Calculated properties

Calculations on LaCe2Sn3Bi6 in C2/m (+2% uniaxial strain along [010]) with r²SCAN yield a mean atomic volume of 29 Å3/atom.
With GFN1-xTB (tight binding), we obtain for GeC in P3m1 (at 5 GPa) a mean atomic volume of 12 Å3/atom.
With WC, we obtain for NiMoCl$_{6}$ in No. 148 a net magnetic moment μ of 0.0 Bohr magnetons per atom.
With PBEsol+D3(BJ), we obtain for LiAg3Cd2Ge2S4Se4 in C2 a computed min. direct gap of 0.344 eV.
With HSE, we obtain for Pt3CuAl4 in Pmmm (remark: doubtful: it includes the strain energy of another functional's geometry) a formation energy per atom of -0.9 eV atom⁻¹.
With GGA-PBEsol, we obtain for PbHfS$_{3}$ in No. 221 a mean atomic volume of 24 Å3/atom. In the lab, PbHfS3 (Pnma) shows a volume of 23.40 Å³/atom (diffraction).
Calculations on Hg$_{2}$ZnSb$_{2}$ in No. 156 ((0001)-plane biaxial strain: +1%) with PBEsol+D3(BJ) yield a computed energy band gap of 0.0 eV.
Calculations on TiPtCo$_{2}$Si$_{4}$ in No. 6 with GGA-PBEsol yield a formation energy per atom of -0.6 eV atom⁻¹.
Calculations on In$_{4}$AlP$_{3}$Sb$_{2}$ in No. 44 with GGA-PBEsol yield a formation energy per atom of -0.1 eV atom⁻¹.
Calculations on Cd$_{3}$Y$_{2}$O$_{6}$ in No. 160 with HSE yield a computed energy band gap of 2.4 eV.
With SevenNet-l3i5 (machine-learned potential), we obtain for Sr$_{2}$AuO$_{2}$I in No. 166 an elastic stiffness constant C$_{44}$ of 10.84 GPa, a Voigt-Reuss-Hill Poisson ratio ν$_{VRH}$ of 0.346, a polycrystalline longitudinal sound velocity of 3.408 km/s, a transverse wave speed c$_{T}$ in a polycrystalline solid of 1.653 km/s and a θ$_{D}$^el of 188.2 K.
Calculations on HfPd$_{2}$Cu in No. 59 with BEEF-vdW yield a formation energy per atom of -0.6 eV atom⁻¹.